DFT results

Within optB86b-vdW, PdPb₂ in I4/mcm ((001) in-plane biaxial strain of -1%) is found to have a density of states within about 0.2 eV of the Fermi energy of 0.493 states/eV per atom, a strain energy Es of 1.739 meV atom⁻¹ and an average in-plane stress (σxx + σyy)/2 (tensile > 0) of -1.183 GPa.
Na₂NiCr₃O₈ in R3̄m was studied in PBE+U, where its a-axis lattice constant equals 6.014 Å and its lattice constant c equals 15.41 Å.
SrCaTi₂O₆ in Cmcm ((001) in-plane biaxial strain of -1%) was studied in DFT-PBE, where its a-axis lattice constant equals 7.709 Å, its unit cell dimension b equals 7.720 Å, its lattice constant c equals 7.872 Å, its density equals 4.529 g/cm^3, its mean distance to the closest neighbouring atom equals 2.071 Å and its d_min(O–first shell) equals 1.946 Å.
Ba2InNbO6 in P4/mmm (+1% biaxial strain in the (001) plane) was studied in SevenNet-l3i5 (machine-learned potential), where its volume equals 15.2 Å³/atom.
Within SCAN, anatase TiO2 in I41/amd (-1% uniaxial strain along [110]) is found to have a strain energy Es of 0.807 meV atom⁻¹ and a σ (uniaxial, tension positive) of -1.877 GPa.
A sheet of CaHCl was studied in DFT-PBE, where its direction-averaged hole mass mh (harmonic mean) equals 5.036 m0.
Within DFT-r2SCAN, SnSi₂ in I4̄m2 (+1.6% biaxial strain parallel to (110), zero out-of-plane strain) is found to have a computed bandgap energy of 0.45 eV.
Within SevenNet-l3i5 (machine-learned potential), Sr₂ZrHfO₆ in P4mm is found to have a VRH shear modulus G of 65.92 GPa, a VRH Young's modulus of 171.7 GPa, a relative energy vs. the Amm2 polymorph of -0.34 meV atom⁻¹, a polycrystalline Poisson's ratio ν (Hill average) of 0.302, a polycrystalline longitudinal sound velocity of 6.139 km s⁻¹ and a vt (polycrystal) of 3.268 km s⁻¹.
Within DFT-PBEsol, Ir2NiRuAl4 in Cmmm is found to have a density of states within about 0.2 eV of the Fermi energy of 0.302 states/eV per atom.
TaTiS₂Se₂ in C2/m was studied in PBE+D3(BJ), where its a-axis lattice constant equals 13.11 Å, its unit cell dimension b equals 3.400 Å, its lattice constant c equals 5.896 Å, its density equals 6.342 g/cm^3, its mean distance to the closest neighbouring atom equals 2.475 Å and its cell angle beta (conventional cell) equals 116.0 deg.
Within PBEsol+SOC, BaIn₂Al₂ in Imm2 (remark: doubtful: it includes the strain energy of another functional's geometry) is found to have a ΔEf of -0.30 eV/atom.
TlGaSSe in P3m1 ((0001) in-plane biaxial strain of +2.25%) was studied in r2SCAN+rVV10, where its computed smallest direct gap equals 0.260 eV.
Within RPBE, nickel sulphide (NiS) in Fm3̄m is found to have a density of states within about 0.2 eV of the Fermi energy of 0.716 states/eV per atom and a mean Fermi velocity ⟨vF⟩ of 6.451 10⁵ m/s.
Within DFT-PBE, argentic oxide (AgO) in P2₁/c (remark: doubtful: the gap is so narrow that the bands may be crossed or inverted) is found to have a computed smallest direct gap of 0.321 eV.
ZrNb₂MoN₄ in Cm was studied in RPBE, where its density of states within about 0.2 eV of the Fermi energy equals 0.302 states/eV per atom.
lanthanum yttriate (LaYO₃) in P3m1 was studied in DFT-PBEsol, where its static dielectric constant κ equals 21.7. In experiments on LaYO3 (Pnma), the static permittivity is 29 (film, La2O3 and Y2O3 combined 1:1).
zinc monoselenide (ZnSe) in P4/nmm was studied in PBE+D3(BJ) (remark: without LO-TO splitting), where its highest phonon wavenumber at q = 0 (without LO–TO splitting) equals 244 cm-1. When ZnSe (zinc blende, F-43m) is measured, the highest zone-centre phonon is 205 cm⁻¹ (powder, 300 K, Raman scattering).
GeSnC in P3m1 was studied in WC, where its volume equals 18.5 Å³/atom.
Within DFT-r2SCAN, Ba₂ZnGeO₅ in Pmm2 is found to have a volume of 15.6 Å³/atom.
Within WC, ScInN2 in P4/mmm (+0.75% uniaxial strain along [001]) is found to have a computed smallest direct gap of 0.891 eV.
NaHZr₂O₅ in Cm was studied in r2SCAN+D3(BJ), where its volume equals 12.7 Å³/atom.
Ni4Cd3Si3 in Pm was studied in DFT-PBE (remark: doubtful: it includes the strain energy of another functional's geometry), where its ΔEf equals -0.19 eV/atom.
Within LAK, wurtzite indium mononitride in P6₃mc is found to have a computed bandgap energy of 0.23 eV. As measured, InN (P63mc) has a band gap of 0.69 eV (wurtzite, 0 K).
CaSrZr2O6 in Pmm2 was studied in DFT-PBE, where its CBM effective mass equals 0.67 m0.